PBEsol predicts that Si (space group C2/m, no. 12) has a mean atomic volume of 20.8 Å³/atom. In the lab, Si (Fd-3m) shows a volume of 20.02 Å³/atom (diffraction).
SevenNet-l3i5 (machine-learned potential) predicts that rock-salt PbTe (space group Fm-3m) has a mean atomic volume of 35.4 Å³/atom. Measurements on it find a volume of 33.73 Å³/atom (diffraction).
rigid-ion Morse (force field) gives GeO4Ti (space group Cmmm, no. 65) a mean atomic volume of 9.9 Å³/atom.
WC gives orthorhombic GeNi (space group Pnma, no. 62) a mean atomic volume of 13.3 Å³/atom. Experimentally, GeNi (Pnma) has a volume of 13.40 Å³/atom (diffraction).